DFT results

Formula & Case & Functional & Volume [Å^3/atom] & expt. \\
\hline
cubic spinel cadmium indate & - & DFT-PBEsol & 14 & volume 13.75 Å³/atom (diffraction) \\
β-tin-type indium antimonide & +0.8% biaxial strain in the (001) plane & DFT-PBEsol & 27 & unstrained InSb (F-43m): volume 33.98 Å³/atom (diffraction) \\